As measured, unstrained Ba2ScTaO6 (Fm-3m) has a band gap of 4.66 eV (powder, diffuse reflectance).
Task: estimate the HSE06 hybrid DFT result for Ba2ScTaO6 (I4/mmm) (on the lattice of Ba2YTaO6).
Answer: computed band gap 4.50 eV

In experiments on unstrained GaS (P63/mmc), the band gap is 2.5 eV.
Q: What does GW (G0W0 from HSE06) give for β-GaS (P63/mmc) (+1.2% shear strain between [1-100] and [0001])?
A: The computed band gap is 2.96 eV.

Q: What does HSE03 give for CaLuGaSi (Amm2) (on the lattice of CaLaGaSi)?
A: The computed band gap is 0.00 eV.

Q: What does HSE06 hybrid DFT give for Bi4As2Se3S (Cm)?
A: The computed band gap is 0.58 eV.

Q: What does r2SCAN meta-GGA give for Rb2CsTeH (P4/mmm)?
A: The computed band gap is 2.72 eV.

Task: estimate the DFT (PBEsol) result for CaCu5 (F-43m).
Answer: computed band gap 0.00 eV

Task: estimate the PBE0 result for Mg4ZnSe5 (R-3m).
Answer: computed band gap 2.56 eV

Task: estimate the HISS result for Hf3Si5C8 (P3m1).
Answer: computed band gap 1.73 eV

Q: What does HSE06 hybrid DFT give for ScPd2Al3 (P6/mmm)?
A: The computed band gap is 0.00 eV.

Q: What does DD-RSH-CAM give for Al8P7As (R3m)?
A: The computed band gap is 2.12 eV.

Task: estimate the HSE12s result for VCrB2 (Amm2) (at a pressure of 5 GPa).
Answer: computed band gap 0.00 eV

Task: estimate the HSE06 hybrid DFT result for MnNi3Ga2 (P-3m1) (-0.75% biaxial strain parallel to (0001)).
Answer: computed band gap 0.00 eV

Q: What does r²SCAN+D3(BJ)-ATM give for Li2IBr (I-42d)?
A: The computed band gap is 5.12 eV.

As measured, Zn0.6Mg0.4O (alloy, wurtzite, P63mc) has an optical gap of 4.35 eV (film, 298 K, direct-gap plot, excitonic edge, barrier layer, optical transmittance).
Q: What does revM06 give for Mg2Zn3O5 (R3m)?
A: The computed band gap is 5.00 eV.

Task: estimate the WC result for BaN2 (C2/c).
Answer: computed band gap 0.00 eV

Q: What does HSE12s+SOC give for Ti2Ru3Al (P4/mmm)?
A: The computed band gap is 0.00 eV.

Q: What does HSE12s give for ZrNi2Cu (I-4m2)?
A: The computed band gap is 0.00 eV.

Q: What does DD-RSH-CAM give for Ag2Ga2S3Te (C2)?
A: The computed band gap is 2.27 eV.

Task: estimate the DFT (PBEsol) result for CdZn2S3 (Cc) (at a pressure of 4 GPa).
Answer: computed band gap 1.78 eV

Q: What does HSE06 hybrid DFT give for Cs2Se (Fdd2)?
A: The computed band gap is 2.64 eV.

Measurements on unstrained NbS2 (P63/mmc) find a band gap of 0 eV (a metal, no gap).
Task: estimate the vdW-DF3-opt2 result for 3R-NbS2 (R3m) (+2.25% shear strain between [11-20] and [1-100]).
Answer: computed band gap 0.00 eV

Task: estimate the PBEsol+DMFT result for FePtAl2 (P4/mmm).
Answer: computed band gap 0.00 eV

Q: What does SCAN+rVV10 give for BaHN (Pnma)?
A: The computed band gap is 1.87 eV.

Q: What does r2SCAN meta-GGA give for In2Ga4As3Sb3 (P3m1)?
A: The computed band gap is 0.00 eV.